DFT results

Task: estimate the CHGNet 0.3.0 (machine-learned potential) result for B2 NiMn (space group Pm3̄m).
Answer: V/N 12 Å3/atom
In experiments on it, the volume is 13.23 Å³/atom (diffraction).

Q: What does LDA give for PtNiGeSi (space group Pmn21) (-1.5% uniaxial strain along [010])?
A: The V/N is 14 Å3/atom.

Q: What does PET-OMat-S+D3(BJ) (machine-learned potential) give for HfSSe (space group P3m1) (uniaxial strain ε = +4.5% along [0001])?
A: The V/N is 24 Å3/atom.

Task: estimate the LDA result for Sc₂InGaSe₆ (space group P3̄m1).
Answer: V/N 25 Å3/atom

Q: What does rSCAN give for RuNiGe₂ (space group P2₁/m) (under biaxial strain of +2.4% in the (001) plane)?
A: The V/N is 14 Å3/atom.

Task: estimate the GGA-PBEsol result for Cd₅HgS₆ (space group P3m1).
Answer: V/N 25 Å3/atom

Q: What does SevenNet-l3i5 (machine-learned potential) give for Ge₂Sb₂Te₅ (space group Cm)?
A: The V/N is 32 Å3/atom.

Q: What does TPSS give for fluorite-type LuH₂ (space group Fm3̄m)?
A: The V/N is 9 Å3/atom.
Measurements on LuH2 (Fm-3m) find a volume of 10.62 Å³/atom (diffraction).

Q: What does GGA-PBE give for Co₃PdTe₄ (space group P2/m) (under biaxial strain of -3.6% in the (100) plane) (remark: doubtful)?
A: The V/N is 18 Å3/atom.

Task: estimate the GGA-PBE result for t-HfO₂ (under biaxial strain of -1.5% in the (110) plane).
Answer: V/N 11 Å3/atom
In the lab, unstrained HfO2 (P21/c) shows a volume of 11.53 Å³/atom (diffraction).

Q: What does PBE+D3(BJ) give for TaNbS₃Se (space group P3m1)?
A: The V/N is 19 Å3/atom.

Q: What does GGA-PBE give for As₃SbSeTe₅ (space group Cm)?
A: The V/N is 31 Å3/atom.

Task: estimate the GGA-PBE result for CuNiO₂ (space group Pmmm).
Answer: V/N 9 Å3/atom

Task: estimate the SevenNet-l3i5+D3(BJ) (machine-learned potential) result for Fe2P-type BaCl₂.
Answer: V/N 29 Å3/atom
Experiment gives BaCl2 (Fm-3m) a volume of 32.95 Å³/atom (diffraction).

Task: estimate the GGA-PBEsol result for AlIn2GaAs4 (space group P-42m) (+1.6% uniaxial strain along [001]).
Answer: V/N 25 Å3/atom

Q: What does MACE-MPA-0 (machine-learned potential) give for Ti₂Nb₅ (space group C2/m) (under biaxial strain of +2% in the (001) plane)?
A: The V/N is 18 Å3/atom.